First-principles data

Q: What does GGA-PBE give for monoclinic AgAsO3 (C2/c)?
A: The enthalpy of formation is -0.8 eV atom⁻¹.

Q: What does GGA-PBEsol give for a (11-20)-oriented film of CaAl2Si2 (~8 Å thick, outermost Ca replaced by Y)?
A: The E_vac − E_F is 4.0 eV.

Q: What does HSE06@PBE give for TaNO (C2/m)?
A: The calculated E_g^dir is 3.749 eV.
As measured, it has a smallest direct gap of 2.59 eV (powder, optical).

Task: estimate the PET-OMAD-S (machine-learned potential) result for orthorhombic Ti4PdPt3Sn2Si2 (Cmm2).
Answer: enthalpy of formation -0.8 eV atom⁻¹

Task: estimate the GGA-PBEsol result for the In_i⁰ defect in triclinic InGa4AlP6 (P1) (24 atoms per supercell, pure elements as reference) (remark: doubtful).
Answer: defect formation energy 3.1 eV

Task: estimate the r2SCAN meta-GGA result for the (10-10) surface plane of trigonal PtCu5 (P-3m1) (thickness t = 9.1 Å).
Answer: density of states within about 0.2 eV of the Fermi energy 0.357 states/eV per atom

Q: What does DFT-LDA give for the (010) surface plane of orthorhombic AuCuSn2 (Pnnm) (thickness t = 7.2 Å)?
A: The E_vac − E_F is 4.5 eV.

Task: estimate the GGA-PBEsol result for B substituting for Zn (site 7 of 7) in HgZn7Te8 (Pm) (14.3% B).
Answer: calculated highest occupied to lowest unoccupied eigenvalue gap 0.000 eV

Q: What does PBE+D3(BJ) give for a 2D form of monoclinic nickel phosphorus trisulfide (C2/m) (number of layers: 1) (remark: not the ground state)?
A: The largest local spin magnetic moment μ_spin is 1.240 μB.

Q: What does GGA-PBE give for the Ge_Si⁰ defect (next to 3 Mo, 5 Si and 2 W) in monoclinic W2MoGeSi5 (Cm) (27 atoms per supercell, pure elements as reference)?
A: The defect formation energy is 0.6 eV.

Task: estimate the PBE+D3 result for a 2D form of monoclinic Ge5SiP6 (Cm) (number of layers: 2).
Answer: calculated energy gap 0.8 eV

Task: estimate the SevenNet-0 (machine-learned potential) result for trigonal Cu2ScGaO4 (P-3m1).
Answer: c44 15.73 GPa and Poisson's ratio (Voigt–Reuss–Hill average) 0.373